Computed values

We ran PBE+SOC on orthorhombic ordered TaAs$_{0.5}$P$_{0.5}$ [No. 44] and found that its theoretical bandgap energy is 0.00 eV.

We ran r²SCANh on Ba2TeSe [P4/nmm] (4 + 4 superlattice) and found that its theoretical bandgap energy is 2.25 eV.

When a sheet of InGaSeTe (two layers, parallel, Se over Te) is calculated with HSE06@PBE, the theoretical bandgap energy is 1.83 eV.

We ran r²SCAN+D3(BJ) on a sheet of indium telluride (InTe) (two layers, parallel, Te over a hollow) and found that its theoretical bandgap energy is 1.28 eV.

When Sn2Ge2SSeTe2 [Pm] (2 + 2 superlattice) is calculated with GW (G₀W₀@PBE), the theoretical bandgap energy is 0.62 eV.

We ran r²SCAN+rVV10 on a sheet of ScSbTe$_{3}$ (two layers, turned 180°, Te over a deeper Te) (remark: doubtful: the gap is so narrow that the bands may be crossed or inverted) and found that its theoretical bandgap energy is 0.04 eV.

We ran HSE06@PBE on orthorhombic indium bromide (InBr) [No. 63] and found that its theoretical bandgap energy is 1.10 eV. When InBr (Cmcm) is measured, the band gap is 2.13 eV (single crystal, 2 K, wavelength-modulated absorption).

When orthorhombic magnesium zinc cadmium oxide (MgZnCd$_{2}$O$_{4}$) [No. 51] (2 + 2 superlattice) is calculated with DFT (PBEsol), the theoretical bandgap energy is 0.00 eV.

When monoclinic magnesium zinc tin oxide (MgZnSn$_{2}$O$_{6}$) [No. 6] (2 + 2 superlattice) is calculated with mBJ, the theoretical bandgap energy is 1.42 eV.

When a sheet of ordered InSe$_{0.5}$S$_{0.5}$ (two layers, turned 180°, Se over a hollow) is calculated with HSE06 hybrid DFT, the theoretical bandgap energy is 1.94 eV.

We ran r²SCAN+D4 on triclinic In$_{2}$MgZnSi$_{2}$N$_{6}$ [No. 1] (1 + 1 superlattice) and found that its theoretical bandgap energy is 2.26 eV.

When tetragonal ordered Al$_{0.5}$Ga$_{0.5}$N [No. 115] (4 + 4 superlattice) is calculated with r2SCAN meta-GGA, the theoretical bandgap energy is 2.95 eV.

We ran non-SCC DFTB+LJ (tight binding) on a sheet of C (two layers, parallel, C over C) and found that its theoretical bandgap energy is 0.00 eV.

When Al2Ga2PAs2Sb [Amm2] (1 + 1 superlattice) is calculated with HSE06 hybrid DFT, the theoretical bandgap energy is 0.89 eV.

When monoclinic Hf$_{2}$CN [No. 12] is calculated with r2SCAN meta-GGA, the theoretical bandgap energy is 0.00 eV.

When LiBiTiSnO6 [R3] (1 + 1 superlattice) is calculated with LAK, the theoretical bandgap energy is 2.82 eV.

We ran PBE+rVV10L on a sheet of zirconium sulfide (ZrS$_{2}$) (two layers, turned 180°, S over a deeper S) and found that its theoretical bandgap energy is 1.00 eV.

We ran WC on trigonal Nb-W-Al compound NbWAl$_{10}$ [No. 150] (2 + 2 superlattice) and found that its theoretical bandgap energy is 0.00 eV.

When orthorhombic InGaNAs [No. 25] is calculated with PBE+D3(BJ), the theoretical bandgap energy is 0.00 eV.

We ran DFT (PBE) on cubic Tc [No. 225] and found that its theoretical bandgap energy is 0.00 eV. Experiment gives Tc (phase not stated) a band gap of 0 eV (metallic, no gap).

We ran DFT (PBEsol) on AlInGa4P6 [P3m1] (2 + 2 superlattice) and found that its theoretical bandgap energy is 1.04 eV.

We ran LAK on ReO3-type MoO$_{3}$ [No. 221] and found that its theoretical bandgap energy is 0.26 eV. In experiments on MoO3 (orthorhombic alpha-MoO3, Pnma), the band gap is 3.2 eV.

When rock salt AlP is calculated with DFT (PBEsol), the theoretical bandgap energy is 0.00 eV. In the lab, AlP (phase not stated) shows a band gap of 2.45 eV (approximate).

We ran DFT-LDA on a sheet of tin zinc selenide (SnZnSe$_{2}$) and found that its theoretical bandgap energy is 1.27 eV.